{"formula": "HfMgO6Sc2", "sg": "R-3", "xc": "PET-OMAD-S+D3(BJ) (machine-learned potential)", "volume [A^3/atom]": 11.7}
{"formula": "MgO (magnesium monoxide)", "experiment": "volume = 9.33 Å³/atom (diffraction)", "xc": "PET-OMat-S (machine-learned potential)", "volume [A^3/atom]": 9.6}
{"formula": "BaHf3S8Sr", "sg": "Cm", "xc": "r2SCAN", "volume [A^3/atom]": 26.5}
{"formula": "BaGaPO", "sg": "P3m1", "xc": "PET-MAD-S 1.6 (machine-learned potential)", "volume [A^3/atom]": 21.5}
{"formula": "Cu3IrPt2", "sg": "P4/mmm", "xc": "r2SCAN", "volume [A^3/atom]": 13.3}
{"formula": "ordered Ge0.625Si0.375", "sg": "Pm", "xc": "GFN1-xTB (tight binding)", "volume [A^3/atom]": 23.4}
{"formula": "half-Heusler MgPtSb", "case": "+1% isotropic strain within the (110) plane", "xc": "vdW-DF-cx", "volume [A^3/atom]": 21.0}
{"formula": "LiNO3 (lithium nitrate)", "sg": "R32", "xc": "MS-B86bl", "volume [A^3/atom]": 11.0}
{"formula": "GaO6Y3", "sg": "Cmc21", "case": "under 4 GPa", "xc": "r²SCAN+D3(BJ)+SOC", "volume [A^3/atom]": 12.8}
{"formula": "Sc6Sn2C", "sg": "Fm-3m", "xc": "HSE06", "volume [A^3/atom]": 20.6}
{"formula": "Cs2SeF2Br3Cl", "sg": "Fmm2", "xc": "PET-MAD-S 1.6 (machine-learned potential)", "volume [A^3/atom]": 31.8}
{"formula": "Al7Ru", "sg": "P4/mmm", "xc": "HSE06", "volume [A^3/atom]": 15.2}
{"formula": "AlBNP", "sg": "Pmm2", "case": "[001] axis strained uniaxially by -1.2%", "xc": "PET-MAD-S 1.6 (machine-learned potential)", "remark": "doubtful: it relaxed to a cell whose proportions differ from the given one's by over 8%", "volume [A^3/atom]": 11.3}
{"formula": "rhombohedral BaTiO3", "sg": "R3m", "case": "+1.6% biaxial strain in the (0001) plane", "experiment": "unstrained BaTiO3 (R3m): volume = 12.84 Å³/atom (diffraction)", "xc": "r2SCAN", "volume [A^3/atom]": 13.4}
{"formula": "hexagonal PtSn", "case": "+0.75% isotropic strain within the (0001) plane", "experiment": "unstrained PtSn (P63/mmc): volume = 19.78 Å³/atom (diffraction)", "xc": "SG4", "volume [A^3/atom]": 20.2}
{"formula": "CrSe2 (chromium diselenide)", "sg": "Pa-3", "xc": "r2SCAN", "volume [A^3/atom]": 19.1}